compound, space group, system, functional, remark, result, measured
rhombohedral ordered Ba0.5Sr0.5Ni3, "R-3m, rhombohedral", 2 + 2 superlattice, MS-PBEl, doubtful: it includes the strain energy of another functional's geometry, E_form 0.05 eV per atom, -
trigonal ReTe4W, "P-3m1, trigonal", 2 + 2 superlattice, rev-vdW-DF2, -, magnetization M 0.11 μ_B/atom, -
trigonal C6Si3VW2, "P3m1, trigonal", -, GGA-PBEsol, -, electronic DOS in a window of about ±0.4 eV centered on the Fermi energy 0.411 states/eV per atom, -
orthorhombic HfO2, "Pmn21, orthorhombic", -, HSE06 hybrid DFT, -, electron band mass 1.05 mₑ, -
Sb2SSe2, -, sheet, DFT-LDA, -, ionization potential 5.41 eV, -
tetragonal GaNi2SiSr, "P4/nmm, tetragonal", -, MS-B86bl, -, electronic DOS in a window of about ±0.4 eV centered on the Fermi energy 0.662 states/eV per atom, -
AuB2, P6/mmm, -, PET-OMat-S (machine-learned potential), -, E_form 0.64 eV per atom, -
Co8NiPd, Pmmn, 2 + 2 superlattice, GGA-PBEsol, -, mass per unit volume 9.714 g/cm³; ⟨dNN⟩ 2.417 angstrom; lattice parameter along the a axis 2.502 angstrom; unit-cell parameter b 3.465 angstrom; lattice constant c 25.11 angstrom; mean interatomic distance between nickel and its 12 nearest neighbouring atoms 2.470 angstrom, -
monoclinic ordered K0.5Rb0.5GdSeS, "Pm, monoclinic", 2 + 2 superlattice, LC-ωPBE, "doubtful: the k-points may have missed a band edge, or a crossing of bands", calculated E_gap 7.29 eV, -
eta-AuSn4, "Ccce, orthorhombic", -, r2SCAN meta-GGA, -, cell volume per atom 25.5 A^3/atom, AuSn4 (Aea2): volume 24.84 Å³/atom (diffraction)
rhombohedral O3SiZn, "R3c, rhombohedral", -, r2SCAN meta-GGA, -, mass per unit volume 5.598 g/cm³; ⟨dNN⟩ 1.820 angstrom; lattice parameter along the a axis 4.852 angstrom; lattice constant c 12.35 angstrom; mean interatomic distance between silicon and its 6 nearest neighbouring atoms 1.804 angstrom, O3SiZn (amorphous): density 3.86 g/cm³ (glass)
CdSiN2, I-42d, -, GGA-PBEsol, -, mh* (harmonic average over directions) 0.990 mₑ, -
tetragonal CGePb, "I41md, tetragonal", -, r2SCAN meta-GGA, doubtful: it includes the strain energy of another functional's geometry, E_form 0.93 eV per atom, -
rhombohedral CsNiS2, "R-3m, rhombohedral", -, GGA-PBEsol, -, E_form -0.52 eV per atom, -
tetragonal ordered Zr4CuAs0.5P0.5, "P422, tetragonal", 1 + 1 superlattice, GGA-PBEsol, -, electronic DOS in a window of about ±0.4 eV centered on the Fermi energy 0.899 states/eV per atom, -
trigonal AgAlGaHgO4, "P3m1, trigonal", 1 + 1 superlattice, rSCAN, -, electronic DOS in a window of about ±0.4 eV centered on the Fermi energy 0.282 states/eV per atom, -
AgRuRh2Co2, Pmm2, 1 + 1 superlattice, TM, -, magnetization M 0.78 μ_B/atom, -
Sc2Se3, -, "nanosheet, two layers, parallel, Se over a deeper Se", mTASK, -, ionization potential 6.87 eV, -
tetragonal ordered MgS0.25Se0.75, "I-42m, tetragonal", -, HSE06 hybrid DFT, -, mass per unit volume 3.008 g/cm³; ⟨dNN⟩ 2.504 angstrom; lattice parameter along the a axis 5.871 angstrom; lattice constant c 11.73 angstrom; mean interatomic distance between magnesium and its 4 nearest neighbouring atoms 2.542 angstrom, -
orthorhombic CoMo4NiRh2, "Pmm2, orthorhombic", 1 + 1 superlattice, SevenNet-0 (machine-learned potential), -, cell volume per atom 14.0 A^3/atom, -
monoclinic ordered Sc2ZnSe0.5S0.5, "C2/m, monoclinic", 2 + 2 superlattice, r2SCAN meta-GGA, -, calculated E_gap 0.00 eV, -
orthorhombic GaLaSe2, "Pmn21, orthorhombic", -, GGA-PBEsol, -, E_form -1.39 eV per atom, -
monoclinic ordered LuTa0.5Nb0.5O4, "C2, monoclinic", 1 + 1 superlattice, SevenNet-l3i5+D3(BJ) (machine-learned potential), -, E_form -3.25 eV per atom, -
tetragonal AsIrLaRuSi, "P4mm, tetragonal", 1 + 1 superlattice, WC, -, cell volume per atom 17.8 A^3/atom, -
orthorhombic Co3Fe3MnPt, "Pmm2, orthorhombic", 1 + 1 superlattice, GGA-PBEsol, -, mean interatomic distance between cobalt and its 8 nearest neighbouring atoms 2.475 angstrom, -
TaMoC2, P-6m2, 1 + 1 superlattice, RPA@r2SCAN, -, E_form -0.23 eV per atom, -
orthorhombic ordered ZnS0.5Te0.25Se0.25, "P2221, orthorhombic", 2 + 2 superlattice, PET-OMat-S (machine-learned potential), -, E_form -0.68 eV per atom, -
Co4Ag2AlSn, P4/mmm, 1 + 1 superlattice, WC, -, magnetization M 0.45 μ_B/atom, -
IrGe, P63/mmc, -, PET-MAD-S 1.6 (machine-learned potential), -, bulk modulus B0 193 GPa, -
tetragonal AlBi2Sr, "P4/mmm, tetragonal", -, r2SCAN meta-GGA, -, E_form -0.29 eV per atom, -
orthorhombic Au2Cu, "Cmcm, orthorhombic", -, SevenNet-l3i5 (machine-learned potential), -, cell volume per atom 16.2 A^3/atom, -
TaTeS3, Ama2, -, GGA-PBEsol, -, electronic DOS in a window of about ±0.4 eV centered on the Fermi energy 0.307 states/eV per atom, -